First-principles data

Q: What does EAM (force field) give for Ti$_2$AlAg (P4/mmm, no. 123)?
A: The highest Gamma-point phonon wavenumber of the calculated cell is 280.5 cm-1 and the mixing enthalpy with respect to P4/mmm TiAl and P4/mmm TiAg is -7.361 meV/atom.

Task: estimate the SG4 result for InAlPBi (P-4m2).
Answer: G$_{Hill}$ 20.54 GPa, E$_{Hill}$ 54.67 GPa, elastic stiffness c11 82.78 GPa, elastic stiffness c12 36.42 GPa, elastic stiffness c13 43.09 GPa and elastic stiffness c33 74.57 GPa

Task: estimate the PET-OMat-S (machine-learned potential) result for Sn2GeSi (C2).
Answer: bulk elastic modulus 49 GPa

Task: estimate the r2SCAN meta-GGA result for Ge$_3$Si$_2$C (Imm2, no. 44).
Answer: average volume per atom 17.6 Å³ per atom

Q: What does DFT (PBEsol) give for Ti$_4$Cr (I4/m, no. 87)?
A: The lattice constant a is 7.085 Å, the lattice constant c is 3.068 Å, the crystal density is 5.250 g/cm³, the mean distance to the closest neighbouring atom is 2.549 Å, the shortest Cr–neighbor distance in the first coordination shell is 2.549 Å and the maximum distance from Cr to its first-shell neighbors is 2.549 Å.

Q: What does r2SCAN meta-GGA give for BaAl$_3$Si (I4mm, no. 107)?
A: The crystal density is 3.636 g/cm³, the lattice constant a is 4.587 Å, the lattice constant c is 10.69 Å and the mean distance between the Al site and its first-shell neighbors is 2.669 Å.

Q: What does r2SCAN+D3(BJ) give for Te$_2$P$_2$Se (C2/m, no. 12)?
A: The average volume per atom is 24.2 Å³ per atom.

Q: What does DFT (PBEsol) give for KLiCu$_2$Br$_4$ (I222, no. 23) (+1% axial strain in the [010] direction)?
A: The average volume per atom is 26.9 Å³ per atom.

Task: estimate the r2SCAN meta-GGA result for SnPbAuI$_7$ (P1, no. 1).
Answer: average volume per atom 40.8 Å³ per atom

Q: What does HSE06 hybrid DFT give for magnesium germanium nitride (I$\bar{4}$2d, no. 122) (ε$_{biax}$ = -1.2% in the (110) plane)?
A: The calculated smallest valence-to-conduction band gap at the same k-point is 4.073 eV.
In experiments on MgGeN2 (Pna21), the band gap is 4.28 eV (film, optical transmittance).

Q: What does PET-OMat-S (machine-learned potential) give for Sc$_2$SeTe (R$\bar{3}$m, no. 166)?
A: The bulk elastic modulus is 70 GPa.

Q: What does DFT (PBEsol) give for Ta$_2$Ir (I4/mmm, no. 139)?
A: The electronic DOS in a window of about ±0.2 eV centered on the Fermi energy is 0.816 states/eV per atom, the average electron speed at the Fermi level is 5.301 10⁵ m/s, the direction-averaged ω$_p$ is 6.742 eV, the in-plane Drude plasma frequency is 6.957 eV, the c-axis unscreened plasma energy is 6.290 eV and the orientation-averaged ρλ product is 7.135 10⁻¹⁶ Ω m².

Q: What does DFT (PBEsol) give for MgZrCuAg (F$\bar{4}$3m, no. 216) (using the MgZrAuAg cell parameters)?
A: The electron-phonon resistivity at 300 K is 23.3 μΩ-cm.

Task: estimate the rigid-ion Morse (force field) result for Sr2CaO3 (P-3m1) (-1% biaxial strain in the (0001) plane).
Answer: lowest ω$_{opt}$(Γ) (< 0 if imaginary) 111.4 cm-1

Q: What does r2SCAN meta-GGA give for Cd$_3$HgSTe$_3$ (Pm, no. 6) (P = 3 GPa) (remark: without LO-TO splitting)?
A: The highest-frequency Γ mode without LO–TO splitting is 267 cm-1.

Q: What does r2SCAN+D3(BJ) give for Mg$_2$OS (Pmmn, no. 59) (ε$_{biax}$ = -0.8% in the (001) plane)?
A: The E$_{strain}$ is 1.368 meV/atom and the average in-plane normal stress (+ tensile, − compressive) is -1.919 GPa.

Task: estimate the evGW@r2SCAN result for MgCd3SeTeS2 (Amm2).
Answer: calculated band-gap energy 2.21 eV

Q: What does r2SCAN meta-GGA give for YAgTe$_2$ (P3m1, no. 156)?
A: The formation energy is -1.09 eV per atom.

Task: estimate the PET-MAD-S 1.6 (machine-learned potential) result for zinc tin phosphide (R3m, no. 160).
Answer: lowest ω$_{opt}$(Γ) (< 0 if imaginary) 59.72 cm-1

Q: What does HSE06 hybrid DFT give for Mg$_2$BeZnSe$_4$ (I$\bar{4}$2m, no. 121)?
A: The formation energy is -1.12 eV per atom.

Task: estimate the HISS+SOC result for Rb$_2$Li$_4$PSb (Pmm2, no. 25) (remark: without LO-TO splitting).
Answer: highest-frequency Γ mode without LO–TO splitting 462 cm-1

Q: What does WC give for LiZrIrPb (F$\bar{4}$3m, no. 216)?
A: The formation energy is -0.52 eV per atom.

Q: What does r2SCAN meta-GGA give for HfAsBi (P4/nmm, no. 129)?
A: The calculated band-gap energy is 0.00 eV.

Q: What does PET-MAD-S 1.6 (machine-learned potential) give for FrAgS (Cmcm)?
A: The average volume per atom is 36.4 Å³ per atom.